First-principles data

Q: What does MACE-MPA-0 (machine-learned potential) give for HfO₈V₃ [P4̄m2]?
A: The lowest optical phonon at the zone centre (negative if imaginary) is -128.3 cm⁻¹.

Task: estimate the DFT-PBE result for ordered CoGe₀.₂₅Si₀.₇₅ [R3].
Answer: density 7.196 g/cm³, mean distance to the nearest neighbour 2.339 Å, lattice constant a 6.336 Å, lattice constant c 7.819 Å and mean distance from the Co site to its 13 nearest neighbours 2.570 Å

Q: What does DFT-r2SCAN give for CaFeSiO4 [Pnma]?
A: The largest spin moment on one atom is 3.650 μB.

Q: What does DFT-PBEsol give for InKOSe [Pmm2] (+1.2% uniaxial strain along [100])?
A: The density of states within about 0.2 eV of the Fermi level is 0.135 states/eV per atom, the energy relative to the unstrained cell is 0.730 meV/atom and the uniaxial stress, positive in tension is 0.918 GPa.

Q: What does DFT-r2SCAN give for CNbSiZr [R3m]?
A: The density is 6.162 g/cm³, the mean distance to the nearest neighbour is 2.360 Å and the lattice constant a is 3.280 Å.

Q: What does DFT (LDA) give for ZB gallium monoarsenide (+1% biaxial strain in the (001) plane) (remark: without LO-TO splitting)?
A: The highest zone-center phonon frequency is 269 cm-1.
As measured, unstrained GaAs (F-43m) has a highest zone-centre phonon of 269.1 cm⁻¹ (polycrystal, 295 K, micro-Raman).

Q: What does GW (G₀W₀@LDA) give for O₂SeSr₃ [P3̄m1] (on the lattice of Sr3O2S)?
A: The computed band gap is 2.78 eV.

Task: estimate the MACE-MPA-0+D3(BJ) (machine-learned potential) result for Ba₂InO₆Sb [P4/mmm].
Answer: volume 14.7 Å³/atom

Task: estimate the PBE+U result for Ba₂O₆TiZr [Fm3̄m].
Answer: computed smallest direct gap 2.546 eV

Task: estimate the GW (G₀W₀@LDA) result for wurtzite aluminium antimonide (-1.5% biaxial strain in the (0001) plane).
Answer: computed band gap 1.36 eV
In the lab, unstrained AlSb (sphalerite, F-43m) shows a band gap of 1.6 eV (298 K).

Q: What does PET-OMat-S (machine-learned potential) give for As₂H₂Ni₂O₁₀Pb [C2/m] (remark: not the ground state)?
A: The bulk modulus is 77 GPa.

Q: What does DFT-PBE give for orthorhombic palladium monosilicide?
A: The density of states within about 0.4 eV of the Fermi level is 0.285 states/eV per atom.

Task: estimate the PBE+D3 result for Al₂GaIn₂Sb₅ [R3m] (remark: doubtful).
Answer: shear modulus (Hill average) 23.39 GPa, Young's modulus (Hill average) 60.20 GPa, Poisson's ratio (Hill average) 0.287, Vickers hardness (empirical estimate) 3.531 GPa, longitudinal speed of sound in a polycrystal 3.979 km/s and transverse speed of sound in a polycrystal 2.175 km/s

Task: estimate the DFT-PBEsol result for Ga₂La [P6/mmm].
Answer: volume 23.1 Å³/atom
Measurements on it find a volume of 23.79 Å³/atom (diffraction).

Task: estimate the DFT-PBE result for TaNbCo6 [P4/mmm] (+2% uniaxial strain along [100], other dimensions held).
Answer: density of states within about 0.2 eV of the Fermi level 0.961 states/eV per atom

Q: What does DFT-PBEsol give for Ag₂AlMg [Fm3̄m]?
A: The density of states within about 0.2 eV of the Fermi level is 0.216 states/eV per atom and the mean Fermi velocity is 12.94 10⁵ m/s.

Task: estimate the DFT (LDA) result for Fe₂Mn₃O₅ [R3̄m].
Answer: net magnetic moment 2.15 μB/atom

Q: What does TASK give for 4H-carborundum?
A: The hole mass (harmonic mean over directions) is 0.652 m_e.
Experiment gives SiC (P63mc) a hole mass of 1 m_e (4H, density-of-states).

Task: estimate the DFT-PBE result for ordered EuS₀.₅Te₀.₅ [P4/mmm].
Answer: mean Fermi velocity 1.432 10⁵ m/s and largest spin moment on one atom 6.778 μB

Q: What does PBE+D3(BJ) give for CaCl₂H₂Na₂ [P4/mmm]?
A: The formation energy is -1.18 eV/atom.

Q: What does WC give for zinc-blende cadmium monoxide?
A: The volume is 16.1 Å³/atom.
Experimentally, CdO (Fm-3m) has a volume of 12.94 Å³/atom (diffraction).

Task: estimate the PBE+D3(BJ) result for brucite H₂MgO₂ [P3̄m1] (+6.75% shear strain between [0001] and [1-100]) (remark: without LO-TO splitting).
Answer: highest zone-center phonon frequency 3748 cm-1
Experiment gives unstrained H2MgO2 (brucite, P-3m1) a highest zone-centre phonon of 3697 cm⁻¹ (powder, FTIR).

Q: What does DFT-PBE give for Ga₄Mn₃Ni₉ [P4/mmm]?
A: The volume is 12.1 Å³/atom.

Q: What does DFT-PBEsol give for AlGaO₃ [R3c]?
A: The lowest optical phonon at the zone centre (negative if imaginary) is 189.2 cm⁻¹, the mean electronic relative permittivity is 3.801, the long-wavelength refractive index (mean over directions) is 1.950 and the birefringence (extraordinary less ordinary index) is -0.029.